First-principles data

LiNbO3-type ZnGeO3 (R3c, no. 161) by HSE → theoretical band gap Eg 3.7 eV
B19 MoIr by HSEsol → theoretical band gap Eg 0.0 eV [observed: band gap 0 eV (a metal, no gap)]
triclinic Al1 Ga1 Mg1 S1 Se1 Te2 (P1, no. 1), +0.5% biaxial strain in the (010) plane by MACE-MPA-0 (machine-learned potential) → V/N 29 Å³/atom
monoclinic Li1 Ta2 (P21/m, no. 11) by r²SCAN → density ρ 11.38 g/cm3, average nearest-neighbor distance 2.683 Å, a-axis length 2.683 Å, lattice constant b 4.746 Å, lattice parameter c 8.459 Å, cell angle beta (conventional cell) 90.91 degrees
Pt8NiAu (P4/m) by GGA-PBEsol → incompressibility 264 GPa
SrSiSn3 (Fmm2) by PET-OMAD-S (machine-learned potential) → lowest Γ-point phonon frequency excluding acoustic modes (imaginary reported as negative) 35.47 cm⁻¹
tetragonal Al2 As1 Bi3 In2 (P-4m2, no. 115) by LDA → incompressibility 48 GPa
monoclinic Ga2 In2 N2 P1 Sb1 (Pm, no. 6) by PET-OMat-S (machine-learned potential) → Debye temperature derived from elastic moduli 317.8 K
Mg2PbSiP4 (I-4) by r²SCAN → formation energy -0.4 eV atom⁻¹
trigonal S2 Sn1 Te2 Zr1 (P3m1, no. 156) by rVV10 → lowest Γ-point phonon frequency excluding acoustic modes (imaginary reported as negative) 21.18 cm⁻¹
orthorhombic Ca1 O4 Ti2 (Cmcm, no. 63) by LDA (remark: doubtful: it includes the strain energy of another functional's geometry) → formation energy -3.4 eV atom⁻¹
rhombohedral Ca1 Li4 P2 (R-3m, no. 166) by GGA-PBEsol → elastic tensor component C13 13.62 GPa, elastic tensor component C33 95.50 GPa, elastic tensor component C44 32.93 GPa, νH 0.166, longitudinal sound speed in the polycrystalline material 7.280 km/s, polycrystalline shear wave velocity 4.607 km/s
Sc4PAsBi2 (P2/m) by GGA-PBEsol → formation energy -1.1 eV atom⁻¹
trigonal ordered MgSe0.5Te0.5 (P3m1, no. 156), at 6 GPa by HSE → theoretical smallest valence-to-conduction band gap at the same k-point 2.925 eV
MgTiIrAl (F-43m) by PET-OMAD-S (machine-learned potential) (remark: without LO-TO splitting) → highest phonon wavenumber at q = 0 (without LO–TO splitting) 360 cm⁻¹
cubic F6 Sr1 Th1 (Fm-3m, no. 225) by r2SCAN+D3(BJ) → formation energy -4.3 eV atom⁻¹
tetragonal Ir1 Pt1 Rh2 (I-4m2, no. 119) by MS0 → V/N 14 Å³/atom
tetragonal Cd1 Hg2 Se5 Zn2 (I-4m2, no. 119), +1% biaxial strain in the (001) plane by PET-OMat-S (machine-learned potential) → V/N 28 Å³/atom
tetragonal C1 V4 (I41/amd, no. 141) by LAK (remark: doubtful: it includes the strain energy of another functional's geometry) → formation energy -0.2 eV atom⁻¹
Na2AuH5 (I4mm) by PET-OMat-S (machine-learned potential) → formation energy -0.1 eV atom⁻¹
hexagonal Mg1 Ti1 (P-6m2, no. 187) by HSE12 → theoretical band gap Eg 0.0 eV
chalcopyrite MgSiAs2, -1% biaxial strain in the (110) plane by PET-OMat-S+D3(BJ) (machine-learned potential) → strain energy per atom 1.058 meV atom⁻¹, avg. in-plane stress (+ = tension) -0.733 GPa
Cd8SeTe7 (P-4m2) by GGA-PBEsol → lowest Γ-point phonon frequency excluding acoustic modes (imaginary reported as negative) 32.08 cm⁻¹
corundum-type V2O3 (R-3c), -1.2% biaxial strain in the (10-10) plane by PET-OMat-S (machine-learned potential) → V/N 11 Å³/atom [observed: unstrained V2O3 (R-3c): volume 9.88 Å³/atom (diffraction)]